Task: estimate the an estimate of Eu²⁺'s light (r²SCAN+U ΔSCF and a learned potential's force constants) result for B₂Ba₂O₆Sr (C2/m).
Answer: estimated Stokes shift of Eu²⁺ 0.54 eV and estimated width of Eu²⁺'s emission band at 300 K 322 meV